- CdHgSTe (space group R3m), +2.25% shear deformation between [1-100] and [0001]: PBEsol+D3 strain energy 0.339 meV/atom, shear stress component 0.174 GPa
- norsethite BaMgC2O6 (space group R-3m), +2.25% (10-10) biaxial strain: r²SCAN electron band mass 0.93 m_0
- CsAg2SbTe4 (space group I-42m): PBEsol (remark: doubtful) density of states within about 0.2 eV of the Fermi energy 0.099 states/eV per atom
- PbSnTe2 (space group R-3m): HSE06 computed Eg^dir 0.742 eV
- Ba2LaVO6 (space group C2/m): PBEsol volume per atom 14.9 Å^3/atom
- Hf3Zr2N5 (space group C2/m), -1.6% strain applied along the [001] axis: PBE volume per atom 11.7 Å^3/atom
- HgGeO3 (space group C2/m): SevenNet-0 (machine-learned potential) (remark: doubtful: it relaxed to a cell whose proportions differ from the given one's by over 8%) K0 100 GPa
- Si7C (space group P3m1): TPSS density of states within about 0.2 eV of the Fermi energy 0.082 states/eV per atom
- Ga4N3Cl3, 2D slab, εxx = +2%, other strain components zero, x ∥ shortest lattice vector: HSE06@PBE computed electronic band gap 3.55 eV
- SrCaNb2O6 (space group Fm-3m): PBEsol lowest zone-centre optic mode frequency (negative when imaginary) -153.2 cm-1
- Ni4SeTe3 (space group P-3m1), 50% unlike-species pairs, P-3m1 ordering: MACE-MPA-0 (machine-learned potential) volume per atom 18.0 Å^3/atom
- SrPt3O6 (space group Cmmm): vdW-DF volume per atom 13.3 Å^3/atom
- AgCaLaTeO6 (space group F-43m): r²SCAN computed Eg^dir 0.667 eV
- L12 Fe3Pt: PBE density of states within about 0.2 eV of the Fermi energy 1.131 states/eV per atom, spin polarisation near the Fermi level -38.03 %, highest spin moment of any atom 2.556 Bohr magnetons [measured: ordered moment = 2.7 μB (for Fe)]
- NaAgH2O2 (space group Pm): MACE-MPA-0 (machine-learned potential) (remark: doubtful: it relaxed to a cell whose proportions differ from the given one's by over 8%) lowest zone-centre optic mode frequency (negative when imaginary) -121.7 cm-1
- TaCoAl10 (space group R-3), -0.8% (0001) biaxial strain: PBEsol density of states within about 0.4 eV of the Fermi energy 0.352 states/eV per atom, strain energy 1.310 meV/atom, ⟨σ∥⟩ (tension positive) -1.774 GPa
- CuAlTi2O6 (space group R3): PBE computed Eg^dir 1.028 eV
- InSc3O6 (space group Cm): SevenNet-l3i5 (machine-learned potential) formation enthalpy -2.98 eV/atom
- PbCdSe2 (space group R-3m): PET-OMAD-S (machine-learned potential) (remark: without LO-TO splitting) top zone-centre optical mode 157 cm-1
- CoPdCu (space group P-3m1): PBE (remark: doubtful: it includes the strain energy of another functional's geometry) formation enthalpy 0.11 eV/atom
- BiSc2InN4 (space group P4/mmm), +2% biaxial strain in the (001) plane, other dimensions held: PET-OMat-S (machine-learned potential) strain energy 12.15 meV/atom, ⟨σ∥⟩ (tension positive) 6.856 GPa
- Sr3Zr3Co2Ni2 (space group Cm), +1% biaxial strain in the (100) plane: PET-OMat-S (machine-learned potential) strain energy 1.061 meV/atom, ⟨σ∥⟩ (tension positive) 0.682 GPa
- C14 ZrCr2 (space group P6_3/mmc): BLYP computed electronic band gap 0.00 eV
- GeSnO4 (space group P-4m2): PBE computed electronic band gap 0.45 eV